DFT results

Q: What does GFN1-xTB (tight binding) give for Ge7Si in Amm2 (remark: doubtful: the gap is so narrow that the bands may be crossed or inverted)?
A: The calculated band gap is 0.07 eV.

Task: estimate the DFT (PBEsol) result for MgZnO2 in P4/mmm (+1.5% biaxial strain in the (001) plane).
Answer: energy relative to the unstrained cell 3.489 meV/atom and mean in-plane stress, positive in tension 3.979 GPa

Task: estimate the DFT (r2SCAN) result for V₅Na₄O₁₂ in No. 147.
Answer: largest spin moment on one atom 1.730 μB

Q: What does DFT (PBE) give for NdAlSi in I41md (-1.5% biaxial strain in the (001) plane)?
A: The strain normal to the (001) plane is 0.811 %.

Q: What does SevenNet-0 (machine-learned potential) give for PdIr3Si2 in P-3m1 (at 3 GPa)?
A: The volume is 14.1 Å³ per atom.

Q: What does PBEsol+D3(BJ) give for Sn in Cmmm (remark: doubtful: it relaxed to a cell whose proportions differ from the given one's by over 8%)?
A: The density of states within about 0.2 eV of the Fermi level is 0.513 states/eV per atom and the mean Fermi velocity is 13.87 10⁵ m/s.

Task: estimate the DFT (PBEsol) result for an isolated sheet of BiSb₅Se₉ (+2.4% in-plane uniaxial strain perpendicular to the shortest lattice vector).
Answer: mean electron effective mass 0.11 electron masses

Task: estimate the DFT (r2SCAN) result for Hf3TiAl2C2 in P-3m1 (+0.75% biaxial strain in the (0001) plane).
Answer: calculated band gap 0.00 eV

Q: What does DFT (PBE) give for Mg₂C₂O₃Se₃ in No. 5 (in the Mg₂C₂O₃S₃ lattice) (remark: doubtful)?
A: The mean electron effective mass is 1.80 electron masses.

Q: What does DFT (PBEsol) give for Sc₂BeP₂Te in No. 187 (remark: doubtful: the gap is so narrow that the bands may be inverted)?
A: The hole mass (harmonic mean over directions) is 0.236 m_e.

Task: estimate the DFT (PBEsol) result for chalcopyrite GaCuSe₂ in No. 122.
Answer: lattice constant a 5.590 Å, lattice constant c 11.12 Å, density 5.568 g/cm³ and mean distance to the nearest neighbour 2.402 Å
Experimentally, GaCuSe2 (I-42d) has a = 5.618, c = 11.01 Å (chalcopyrite, 298 K) and a density of 5.56 g/cm³ (chalcopyrite).

Q: What does MS2 give for Sb2TiGaO6 in I4/m (at 12 GPa)?
A: The density of states within about 0.2 eV of the Fermi level is 0.257 states/eV per atom.

Task: estimate the HSE06@PBE result for GaSrLiP₂ in No. 119 (uniaxial strain ε = +2% along [110]).
Answer: calculated band gap 1.28 eV

Task: estimate the PBE+D3(BJ) result for TiS₂ in No. 164 ((0001)-plane biaxial strain: +0.5%).
Answer: volume 18.1 Å³ per atom
In experiments on unstrained TiS2 (P-3m1), the volume is 18.96 Å³/atom (diffraction).

Task: estimate the MACE-MPA-0 (machine-learned potential) result for MgZnSiO4 in I212121 (+1.5% uniaxial strain along [010]).
Answer: volume 11.8 Å³ per atom

Q: What does DFT (LDA) give for ordered In₀.₅Ga₀.₅As₀.₅Sb₀.₅ in No. 160?
A: The density of states within about 0.2 eV of the Fermi level is 0.133 states/eV per atom.